First-principles data

When Mg3CdTe4 (alloy, F-43m) is measured, the band gap is 2.8 eV (film).
Task: estimate the PBE result for neutral Cd_Mg in Mg3CdTe4 (P-43m) (32 atoms per supercell).
Answer: calculated widest gap in the density of states around EF 1.681 eV and calculated ε(lowest unoccupied) − ε(highest occupied) 1.681 eV

Task: estimate the HSE03 result for neutral Zn_Sn (site 2 of 2) in Sn3ZnO4 (Pmm2) (32 atoms per supercell).
Answer: calculated widest gap in the density of states around EF 1.295 eV and calculated ε(lowest unoccupied) − ε(highest occupied) 1.295 eV

Q: What does RPBE give for Al2InN3 (Cmc2_1)?
A: The calculated widest gap in the density of states around EF is 2.312 eV and the calculated ε(lowest unoccupied) − ε(highest occupied) is 2.312 eV.

Q: What does TPSS give for Ga4Al4P5As3 (Cm)?
A: The calculated widest gap in the density of states around EF is 1.338 eV and the calculated ε(lowest unoccupied) − ε(highest occupied) is 1.338 eV.

Q: What does r²SCAN give for In_Si (site 1 of 5) in Si5GeN8 (Pm) (1 in every 10 substituted)?
A: The calculated widest gap in the density of states around EF is 3.956 eV and the calculated ε(lowest unoccupied) − ε(highest occupied) is 0.030 eV.

Q: What does r²SCAN give for Zn4SnSiO8 (I-4)?
A: The calculated widest gap in the density of states around EF is 2.330 eV and the calculated ε(lowest unoccupied) − ε(highest occupied) is 2.330 eV.

Task: estimate the HSE06 result for neutral V_As (next to 4 Al) in GaAl2PAs2 (P3m1) (24-atom supercell, +1.5% in-plane biaxial strain, (0001)-oriented in the ordered crystal's frame) (remark: doubtful).
Answer: calculated widest gap in the density of states around EF 0.751 eV, total magnetization of the cell 0.500 μ_B and maximum local spin moment 0.037 μ_B

Measurements on CdSe0.8Te0.2 (alloy, P63mc) find a band gap of 1.56 eV (film, optical absorption).
Task: estimate the r²SCAN result for Cd5Se4Te (I-4m2).
Answer: calculated widest gap in the density of states around EF 0.817 eV and calculated ε(lowest unoccupied) − ε(highest occupied) 0.817 eV

Task: estimate the r²SCAN result for Bi_Mg (site 3 of 3) in Mg2ZnO3 (P-3m1) (1 in every 16 substituted).
Answer: calculated widest gap in the density of states around EF 2.240 eV and calculated ε(lowest unoccupied) − ε(highest occupied) 0.000 eV

Q: What does SCAN give for a neutral Te vacancy (site 4 of 4) in PbCd2SeTe2 (Cm) (36-atom cell)?
A: The calculated widest gap in the density of states around EF is 0.959 eV and the calculated ε(lowest unoccupied) − ε(highest occupied) is 0.959 eV.

Experimentally, Si0.5Ge0.5 (alloy, amorphous) has an optical gap of 1.45 eV (film, hydrogenated a-Si,Ge:H, about 50 at.% Ge, glow discharge, Tauc plot).
Task: estimate the GFN1-xTB (tight binding) result for SiGe (Cm).
Answer: calculated widest gap in the density of states around EF 0.339 eV and calculated ε(lowest unoccupied) − ε(highest occupied) 0.339 eV

Q: What does PBE+D3(BJ) give for Bi_Se (site 1 of 7) in WMo3SSe7 (P3m1) (1 in every 21 substituted)?
A: The calculated widest gap in the density of states around EF is 0.266 eV and the calculated ε(lowest unoccupied) − ε(highest occupied) is 0.000 eV.

In experiments on Al0.75Ga0.25N (alloy, wurtzite, P63mc), the band gap is 5.25 eV (film, 300 K, deep-UV photoluminescence).
Q: What does PBE0 give for C_N (site 1 of 4) in GaAl3N4 (P3m1) (1 in every 16 substituted)?
A: The calculated widest gap in the density of states around EF is 3.451 eV, the calculated ε(lowest unoccupied) − ε(highest occupied) is 0.000 eV, the total magnetization of the cell is 1 μ_B and the maximum local spin moment is 0.351 μ_B.

Task: estimate the HSE06 result for neutral Si_Ge (site 3 of 4) in Ge2Si5 (Imm2) (28 atoms per supercell).
Answer: calculated widest gap in the density of states around EF 1.042 eV and calculated ε(lowest unoccupied) − ε(highest occupied) 1.042 eV

Task: estimate the PBE result for neutral V_Li in Na3LiI4 (P-43m) (32 atoms per supercell).
Answer: calculated widest gap in the density of states around EF 3.766 eV and calculated ε(lowest unoccupied) − ε(highest occupied) 0.000 eV

Q: What does SCAN give for MoWO6 (P4mm)?
A: The calculated widest gap in the density of states around EF is 0.424 eV and the calculated ε(lowest unoccupied) − ε(highest occupied) is 0.424 eV.

Task: estimate the PBEsol result for neutral Te_Ga (site 2 of 2) in defect chalcopyrite CdGa2Te4 (35 atoms per supercell).
Answer: calculated widest gap in the density of states around EF 0.514 eV and calculated ε(lowest unoccupied) − ε(highest occupied) 0.050 eV

In the lab, Cd0.5Zn0.5S0.5Se0.5 (wurtzite, P63mc) shows a band gap of 2.45 eV (film, 300 K, optical transmission).
Q: What does PBE give for P_Se (next to 3 Cd and 1 Zn) in CdZnSSe (P3m1) (1 in every 8 substituted) (remark: doubtful: the moment doesn't fit the electron count, so bands are partly filled on this k-mesh)?
A: The calculated widest gap in the density of states around EF is 0.435 eV and the calculated ε(lowest unoccupied) − ε(highest occupied) is 0.000 eV.

Measurements on undoped MgSiAs2 (I-42d) find a band gap of 1.83 eV.
Q: What does TPSS give for Ge substituting for As in chalcopyrite MgSiAs2 (I-42d) (1 in 16)?
A: The calculated widest gap in the density of states around EF is 0.633 eV and the calculated ε(lowest unoccupied) − ε(highest occupied) is 0.291 eV.

Measurements on undoped InGaS3 (P61) find a band gap of 2.73 eV (imaging spectroscopic ellipsometry).
Task: estimate the HSE06 result for a neutral Ga vacancy in InGaS3 (R3c) (40-atom cell).
Answer: calculated widest gap in the density of states around EF 1.079 eV and maximum local spin moment 0.262 μ_B

Q: What does AM05 give for In substituting for Cr in Rb2KCrF6 (Fm-3m) (1 in 4)?
A: The calculated widest gap in the density of states around EF is 2.012 eV and the calculated ε(lowest unoccupied) − ε(highest occupied) is 2.012 eV.

Task: estimate the HSE06 result for neutral O_i in Mg3SbBi (P3m1) (45-atom supercell at -0.8% (0001) epitaxial strain).
Answer: calculated widest gap in the density of states around EF 0.806 eV and calculated ε(lowest unoccupied) − ε(highest occupied) 0.806 eV

In experiments on Si3N4 (amorphous), the band gap is 5.0 eV (approximate value).
Task: estimate the PBEsol result for willemite-II Si3N4.
Answer: calculated widest gap in the density of states around EF 3.983 eV and calculated ε(lowest unoccupied) − ε(highest occupied) 3.983 eV

Task: estimate the RPBE result for neutral V_K in KFeSe2 (C2/c) (32 atoms per supercell).
Answer: calculated widest gap in the density of states around EF 0.471 eV and calculated ε(lowest unoccupied) − ε(highest occupied) 0.000 eV